TaPd2 (C2/m) by revTPSS => density of states N(E) averaged over approximately EF ± 0.4 eV 0.592 states/eV per atom
NbV2Mo (C2) by SOGGA => density of states N(E) averaged over approximately EF ± 0.4 eV 1.183 states/eV per atom, mixing energy relative to V3Mo and Nb3Mo in the Immm structure 44.77 meV per atom
D022 VAl3 (I4/mmm) by PBEsol+SOC => density of states N(E) averaged over approximately EF ± 0.4 eV 0.291 states/eV per atom
BaMgPdCd (Cm) by AM05 => density of states N(E) averaged over approximately EF ± 0.4 eV 0.566 states/eV per atom
Nb5Sn (P2/m) by r2SCAN+rVV10+SOC => density of states N(E) averaged over approximately EF ± 0.4 eV 0.794 states/eV per atom
CrCuAl (P4/nmm) by AM05 => density of states N(E) averaged over approximately EF ± 0.4 eV 0.475 states/eV per atom
Mg2NbPd3 (P4/mmm) by DFT-PBEsol => density of states N(E) averaged over approximately EF ± 0.4 eV 0.445 states/eV per atom
Hf3MoSe5Te3 (P3m1) by DFT (LDA) => density of states N(E) averaged over approximately EF ± 0.4 eV 0.399 states/eV per atom
Co3Pt (Pm-3m) by rev-vdW-DF2+SOC => density of states N(E) averaged over approximately EF ± 0.4 eV 1.227 states/eV per atom, largest single-site spin moment (m_max) 1.662 μB, maximum on-site orbital magnetic moment (absolute value) 0.076 μB
Pb2NiN2 (I4/mmm), lattice fixed to that of Ca2NiN2 by DFT-r2SCAN => density of states N(E) averaged over approximately EF ± 0.4 eV 0.758 states/eV per atom, highest Γ-point phonon frequency of the simulation cell 497.3 cm^-1
HfTiGeSi3 (C2) by DFT-HSE06 => density of states N(E) averaged over approximately EF ± 0.4 eV 0.271 states/eV per atom
NbWRu6Si4 (I4/mmm) by DFT-HSE06 => density of states N(E) averaged over approximately EF ± 0.4 eV 0.346 states/eV per atom, highest Γ-point phonon frequency of the simulation cell 436.5 cm^-1
LaMnSi3 (Fmm2) by r2SCAN+rVV10 => density of states N(E) averaged over approximately EF ± 0.4 eV 0.635 states/eV per atom
HfPt4Se9Te (P3m1) by optB88-vdW => density of states N(E) averaged over approximately EF ± 0.4 eV 0.264 states/eV per atom
HfTa2Nb3C6 (P4mm) by DFT-PBEsol => density of states N(E) averaged over approximately EF ± 0.4 eV 0.334 states/eV per atom, GH 224.8 GPa, Hill Young's modulus EH 544.9 GPa, elastic stiffness c11 596.0 GPa, elastic stiffness c12 233.3 GPa, elastic stiffness c13 113.2 GPa
HfZrAsP (R3m) by DFT-r2SCAN => density of states N(E) averaged over approximately EF ± 0.4 eV 0.198 states/eV per atom
SnPbGe2CSi3 (Pm) by HSE12s (remark: doubtful) => density of states N(E) averaged over approximately EF ± 0.4 eV 0.219 states/eV per atom
MgMnGe (P4/nmm) by DFT-HSE06 => density of states N(E) averaged over approximately EF ± 0.4 eV 0.268 states/eV per atom, spin polarization near the Fermi level -17.86 %, highest Γ-point phonon frequency of the simulation cell 252.2 cm^-1, largest single-site spin moment (m_max) 4.275 μB [expt.: ordered moment = 2.9 μB (powder, for Mn, 2 K, neutron diffraction)]
Ti2NbSe6 (R-3) by HSE12s => density of states N(E) averaged over approximately EF ± 0.4 eV 0.360 states/eV per atom
RuTe2 (Pa-3), at 1 GPa by DFT-PBEsol => density of states N(E) averaged over approximately EF ± 0.4 eV 0.647 states/eV per atom, GH 85.14 GPa, Hill Young's modulus EH 211.7 GPa, elastic stiffness c11 283.1 GPa, elastic stiffness c12 64.41 GPa, elastic stiffness c44 71.98 GPa
Pd2InHf (Cmmm) by MS0 => density of states N(E) averaged over approximately EF ± 0.4 eV 0.454 states/eV per atom
BaMg (Pmma) by DFT-PBEsol => density of states N(E) averaged over approximately EF ± 0.4 eV 0.990 states/eV per atom
Cr2FeAl (Pmmm) by AM05 => density of states N(E) averaged over approximately EF ± 0.4 eV 1.136 states/eV per atom, largest single-site spin moment (m_max) 0.000 μB
HfTiTe4 (I-4m2) by DFT (LDA) => density of states N(E) averaged over approximately EF ± 0.4 eV 0.639 states/eV per atom